Calculated properties

We ran HSE06 on monoclinic Mg$_{2}$InSbN$_{4}$ (No. 7) and found that its calculated band gap is 2.37 eV.
We ran HSE06+MBD-FI on rhombohedral bismuth telluride (No. 166) (scheme: MBD-FI, parts: layers) and found that its exfoliation energy in HSE06+MBD-FI is 13.9 meV/Å².
When hexagonal Hf$_{3}$Mo$_{2}$Ge$_{3}$ (No. 193) is calculated with r2SCAN, the density is 11.37 g/cm³, the energy above competing phases is 60 meV/atom, the cohesive energy is 5.82 eV/atom and the states at Fermi level is 0.42 per eV per atom.
We ran HSE06 on orthorhombic Sm$_{2}$PdO$_{4}$ (No. 64) and found that its volume is 13.9 Å³ per atom.
When a (001)-oriented surface of δ-tungsten trioxide is calculated with r2SCAN, the surface energy is 0.46 J/m².
We ran r2SCAN+rVV10 on a (103)-oriented surface of orthorhombic BiSc$_{3}$Te$_{2}$ (No. 71) and found that its surface energy is 0.54 J/m².
We ran HSE06 on anatase titanium dioxide and found that its calculated band gap is 3.62 eV. When it is measured, the band gap is 3.3 eV (anatase).
We ran PET-MAD, on structures that it relaxed and DFT didn't on a (100)-oriented surface of cubic titanium disulfide (remark: on (100), nearest to S and Ti) and found that its barrier to splitting gaseous H2 by a learned potential, which relaxed the structures is 0.77 eV, its barrier to splitting adsorbed H2 by a learned potential, which relaxed the structures is 0.83 eV, its transition-state energy for splitting H2 by a learned potential, which relaxed the structures is 0.77 eV and its energy of H2's fragments side by side by a learned potential, which relaxed the structures is 0.68 eV.
When triclinic HoGa$_{31}$O$_{48}$ (No. 1) is calculated with r2SCANh, the volume is 9.4 Å³ per atom.
When monoclinic Ni$_{2}$TiTe$_{3}$ (No. 11) is calculated with r2SCAN+rVV10, the bulk modulus is 36 GPa.
When AgSbTe (Pnma) is calculated with r2SCANh, the calculated least direct gap is 0.21 eV, the density is 5.94 g/cm³ and the energy above competing phases is 15 meV/atom.
When trigonal YIr$_{2}$O$_{6}$ (No. 162) is calculated with HSE06, the calculated least direct gap is 0.89 eV.
When trigonal RhSi$_{2}$O(PO$_{4}$)$_{3}$ (No. 150) is calculated with DD-r2SCANH with spin-orbit coupling, the calculated band gap is 6.95 eV.
We ran r2SCAN+rVV10 on orthorhombic LiMgN (lithium magnesium nitride) (No. 62) and found that its bulk modulus is 105 GPa.
We ran HSE06 on Ga2GeO5 (Pnnm) and found that its net moment is 0.00 μB per atom.
We ran HSE06 on triclinic La$_{4}$RuSi$_{5}$O$_{18}$ (No. 1) and found that its calculated least direct gap is 2.72 eV.
When Ag16Al8B8OS31 (P1) is calculated with B3LYP, the net moment is 0.00 μB per atom.
We ran optB86b-vdW on ilmenite cadmium titanate and found that its volume is 11.9 Å³ per atom. When it is measured, the volume is 11.85 Å³/atom (diffraction).
We ran r2SCANh on monoclinic Sr$_{2}$MgTeO$_{6}$ (No. 12) and found that its calculated band gap is 4.59 eV.
When a (10$\bar{1}$7)-oriented surface of rhombohedral RbKCl$_{2}$ (No. 166) is calculated with r2SCAN, the surface energy is 0.23 J/m².
We ran r2SCAN on cubic KMgBO$_{3}$ (No. 198) and found that its energy of a vacancy of O in a face is 5.98 eV.
When a (0001)-oriented surface of rhombohedral CdSn$_{2}$As$_{2}$ (No. 166) is calculated with r2SCAN, the work function is 4.43 eV.
When a (110)-oriented surface of monoclinic K$_{2}$Mo$_{3}$O$_{10}$ (potassium trimolybdate) (No. 15) is calculated with r2SCAN, the surface energy is 0.17 J/m².
We ran r2SCAN+rVV10 on elpasolite cesium sodium scandium chloride and found that its calculated band gap is 4.40 eV.
When a (001)-oriented surface of β-NbPt$_{3}$ is calculated with r2SCAN, the surface energy is 1.95 J/m².
We ran r2SCAN+rVV10 on defect chalcopyrite cadmium gallium selenide (No. 82) and found that its energy of formation is -0.73 eV per atom.
When LiMgBN2 (I-4m2) is calculated with r2SCAN, the bulk modulus is 87 GPa.
We ran r2SCAN on the (001) surface of CrB-type HfAl (Cmcm) and found that its work function is 3.94 eV.
We ran r2SCAN on tetragonal ScIn (No. 141) and found that its density is 5.76 g/cm³, its cohesive energy is 3.65 eV/atom and its states at Fermi level is 0.944 per eV per atom.
When trigonal YZr$_{2}$N$_{3}$ (No. 164) is calculated with r2SCAN+rVV10, harmonic, the lowest optical phonon at Γ (negative if imaginary) by r2SCAN is 142 cm⁻¹, the highest phonon at Γ without the LO shift by r2SCAN is 490 cm⁻¹, the lowest phonon among the waves that double the cell (negative if imaginary) by r2SCAN is 92 cm⁻¹, the most imaginary phonon (negative, or 0 if there is none) by r2SCAN is 0 cm⁻¹, the top of the phonon spectrum by r2SCAN is 527 cm⁻¹ and the mean phonon frequency by r2SCAN is 332 cm⁻¹.
When trigonal Bi$_{4}$GeSe$_{7}$ (No. 164) is calculated with r2SCAN+D4, the density is 7.17 g/cm³ and the energy above competing phases is 17 meV/atom.
We ran r2SCAN+rVV10 on a (10$\bar{1}$)-oriented surface of monoclinic TaNi$_{2}$Se$_{2}$S (No. 11) (NSP calculation) and found that its work function is 5.18 eV.